Computed values

Q: What does r2SCAN give for corundum-type Mg$_{4}$Ta$_{2}$O$_{9}$ (temperature: 300 K)?
A: The lattice contribution to the thermal conductivity parallel to a is 7.6 W/mK, the κ$_{L}$ along b is 7.6 W/mK and the lattice thermal conductivity along [001] is 8.5 W/mK.

Q: What does r2SCAN give for Ni3Sn-type LaAl$_{3}$ in P6$_{3}$/mmc?
A: The pressure dependence ∂ν$_{i}$/∂P of the highest-frequency vibration is 6.0 cm-1/GPa, the mode Grüneisen parameter γ of the highest optical phonon is 1.17, the lowest mode Grüneisen parameter γ$_{i}$, excluding modes below 50 cm-1 is 0.59 and the B$_{0}$ is 65 GPa.
When it is measured, the bulk modulus is 63 GPa (high-pressure equation of state).

Q: What does r2SCAN give for HgCd(SCN)4 in I-4?
A: The vibrational Helmholtz energy A$_{vib}$ at 50 K is 82 meV atom⁻¹, the vibrational Helmholtz energy A$_{vib}$ at 100 K is 77 meV atom⁻¹, the vibrational Helmholtz energy A$_{vib}$ at 200 K is 59 meV atom⁻¹, the vibrational Helmholtz energy A$_{vib}$ at 298 K is 33 meV atom⁻¹, the vibrational Helmholtz energy A$_{vib}$ at 600 K is -84 meV atom⁻¹ and the vibrational Helmholtz energy A$_{vib}$ at 1000 K is -290 meV atom⁻¹.

Task: estimate the r2SCAN+U result for BaCo$_{3}$(P$_{2}$O$_{7}$)$_{2}$ in P2$_{1}$/c.
Answer: minimum phosphorus–oxygen bond distance d$_{min}$ 1.51 angstrom, minimum cobalt–oxygen bond distance d$_{min}$ 2.08 angstrom and minimum barium–oxygen bond distance d$_{min}$ 2.72 angstrom